DFT results

Pt₂Ni₂GeSi₃ in Pm | DFT-r2SCAN | mean density of states in a window of roughly ±0.4 eV centred on EF 0.244 states/eV per atom
In2SeS, sheet, two layers, turned 180°, Se over a hollow | DFT-HSE06 (remark: doubtful) | CBM depth below vacuum 4.51 eV
Bi₂Te₂S, sheet, two layers, turned 180°, Te over S | PBE+D3(BJ) | adhesion energy between the two layers 0.399 J/m²
Y₂Nb₂N₄SeS in P-6m2, 1 + 1 superlattice | PET-MAD-S 1.6 (machine-learned potential) | formation energy per atom -1.60 eV/atom
BiSbS₃, sheet, two layers, turned 180°, S over S | r2SCAN+D3(BJ) (remark: doubtful) | VBM depth below vacuum 6.25 eV
In₂GaAlP₄ in Pmm2 | PET-MAD-S 1.6 (machine-learned potential) | V/N 22.9 Å^3/atom
Sn₂Ge₂SSe₃ in Pm, 2 + 2 superlattice | rev-vdW-DF2 | mh* (harmonic average over directions) 0.354 m_e
molybdenum | MACE-MPA-0 (machine-learned potential) | V/N 15.6 Å^3/atom; vs experiment: volume 15.58 Å³/atom (diffraction)
GaS, sheet, two layers, parallel, S over Ga | HSE06@PBE | calculated electronic band gap 2.86 eV
AlGaP₂ in P-4m2, 2 + 2 superlattice | DFT-PBE | crystallographic density Dx 3.151 g/cm3 | mean NN distance 2.384 Å | length of lattice vector a 3.899 Å | cell parameter along the c axis 11.00 Å | mean bond length at the Ga site for 4-fold coordination 2.388 Å | mean bond length at the Al site for 4-fold coordination 2.383 Å
Zr₂GeSiO₈ in Pm | DFT-PBEsol | mean bond length at the Zr site for 6-fold coordination 2.067 Å
Re₆GaIr in P4/nmm, 2 + 2 superlattice | DFT-PBEsol | mean density of states in a window of roughly ±0.4 eV centred on EF 0.878 states/eV per atom